First-principles data

According to HSE06@PBE, Mg2ZnO3 (P-3m1) (-1% biaxial strain in the (11-20) plane) has a computed E<sub>g</sub>^dir of 5.194 eV.
At the PBE level, half-Heusler TbNiSb shows a total magnetic moment per atom of 2.00 μ_B/atom.
At the PBEsol level, CrCuSeTe (No. 156) shows a D(E) averaged from about 0.2 eV below to about 0.2 eV above E<sub>F</sub> of 0.269 states/eV per atom, an average Fermi velocity of 3.369 10⁵ m/s, a spin polarization P close to the Fermi level of 66.45 % and a maximum site-projected spin moment of 2.928 Bohr magnetons.
At the LDA level, Sn2GeSi (Pm) (-1% uniaxial strain along [001]) shows a mean atomic volume of 27.1 Å3/atom.
In the lab, YAlO3 (GdFeO3-type perovskite, Pnma) shows a bulk modulus of 192 GPa (isothermal, from high-pressure compression). According to MACE-MPA-0+D3(BJ) (machine-learned potential), YAlO<sub>3</sub> (No. 148) has a bulk modulus of 178 GPa.
According to SevenNet-l3i5 (machine-learned potential), BaSr<sub>2</sub>Hf<sub>3</sub>O<sub>9</sub> (No. 164) has a Hill shear modulus of 95.23 GPa, a Young's modulus E in the Hill approximation of 238.8 GPa, an elastic modulus C<sub>11</sub> of 284.5 GPa, an elastic modulus C<sub>12</sub> of 95.01 GPa, an elastic modulus C<sub>13</sub> of 106.2 GPa and an elastic modulus C<sub>33</sub> of 270.0 GPa.
According to GLLB-SC, K<sub>2</sub>PtC<sub>2</sub> (No. 164) (biaxially strained by -1% in the (0001) plane) (remark: doubtful: the differences between the cells may be largely numerical noise or rounding) has a CBM effective mass of 0.37 m0.
According to r2SCAN, KAlGeO<sub>4</sub> (No. 159) has a ΔE<sub>f</sub> of -2.51 eV/atom.
At the PBEsol level, TiNiGe<sub>2</sub>Si<sub>2</sub> (No. 5) (at a pressure of 10 GPa) shows a lattice parameter a of 4.683 Å, a lattice parameter b of 7.844 Å, a lattice parameter c of 4.878 Å, a crystal density of 6.476 g/cm^3, a ⟨d<sub>NN</sub>⟩ of 2.522 Å and a minimum distance from Ti to its nearest neighbors of 2.510 Å.
At the vdW-DF-C09 level, an atomically thin sheet of NbWMoS<sub>6</sub> shows a vacuum work function of 5.88 eV.
At the PET-MAD-S 1.6 (machine-learned potential) level, Mg<sub>3</sub>S<sub>2</sub>Se (No. 187) shows a ΔE<sub>f</sub> of -1.53 eV/atom.
At the PBE level, TiMoN2 (P3m1) shows a D(E) averaged from about 0.2 eV below to about 0.2 eV above E<sub>F</sub> of 0.523 states/eV per atom, a spin polarization P close to the Fermi level of -8.98 % and a maximum site-projected spin moment of 0.221 Bohr magnetons.
At the HSE06@PBE level, PbCd<sub>6</sub>HgSe<sub>8</sub> (No. 6) (biaxially strained by +1.5% in the (001) plane) shows a computed bandgap energy of 0.74 eV.
According to SevenNet-l3i5 (machine-learned potential), InAg<sub>7</sub>O<sub>4</sub> (No. 12) (remark: doubtful: it relaxed to a cell whose proportions differ from the given one's by over 8%; without LO-TO splitting) has a top zone-centre optical mode of 473 cm-1.
According to PBEsol, Al<sub>2</sub>NP (No. 156) (biaxially strained by -0.5% in the (0001) plane) has a mean atomic volume of 14.8 Å3/atom.
According to PBE, Pb<sub>2</sub>AlTaO<sub>6</sub> (No. 123) (remark: doubtful: it includes the strain energy of another functional's geometry) has a ΔE<sub>f</sub> of -2.23 eV/atom.
At the PBE+U level, FeCr<sub>3</sub>O<sub>7</sub> (No. 148) shows a maximum site-projected spin moment of 4.210 Bohr magnetons.
At the SCAN level, PbTiO<sub>3</sub> (No. 221) (cell parameters taken from PbZrO<sub>3</sub>) (remark: doubtful) shows a CBM effective mass of 0.83 m0.
At the PBE level, Nd2Co17B3 (R-3m) shows a ΔE<sub>f</sub> of -0.03 eV/atom.
At the PBE level, Ti2N2O (Cmc21) shows a mean atomic volume of 16.7 Å3/atom.
At the PBEsol level, CsSn (No. 63) (cell parameters taken from CsGe) (remark: doubtful) shows an average Fermi velocity of 4.537 10⁵ m/s.
At the HSE06@PBE level, Rb<sub>2</sub>TlSbCl<sub>6</sub> (No. 225) shows a computed E<sub>g</sub>^dir of 1.768 eV.
When Ag (Fm-3m) is measured, the volume is 16.87 Å³/atom (diffraction). According to PBEsol, Ag (No. 139) has a mean atomic volume of 16.8 Å3/atom.
According to PBEsol, Co2PtNiSi4 (Pm) (-1.5% biaxial strain in the (001) plane) has a mean atomic volume of 12.2 Å3/atom.
According to LDA, PtAu<sub>7</sub> (No. 225) (remark: doubtful: it includes the strain energy of another functional's geometry) has a ΔE<sub>f</sub> of 0.06 eV/atom.
According to PBE, Pb<sub>2</sub>SnHfO<sub>6</sub> (No. 160) has a mean atomic volume of 14.5 Å3/atom.
According to PBE+U, Na<sub>2</sub>NiP<sub>2</sub>O<sub>7</sub> (No. 15) has a maximum site-projected spin moment of 1.790 Bohr magnetons.
According to LDA, Ga<sub>2</sub>Se<sub>2</sub>Te (No. 166) (remark: without LO-TO splitting) has a top zone-centre optical mode of 230 cm-1.
According to revPBE, TiSiO4 (I-4) has a ΔE<sub>f</sub> of -2.84 eV/atom.
According to PBEsol, InAlN<sub>2</sub> (No. 156) has a bulk modulus of 162 GPa.
According to PBEsol, SmGd (No. 194) has a ΔE<sub>f</sub> of 0.01 eV/atom.
According to rigid-ion Morse (force field), BaSrTi<sub>2</sub>O<sub>6</sub> (No. 6) (biaxially strained by +1.2% in the (001) plane) (remark: doubtful) has a mean atomic volume of 12.6 Å3/atom.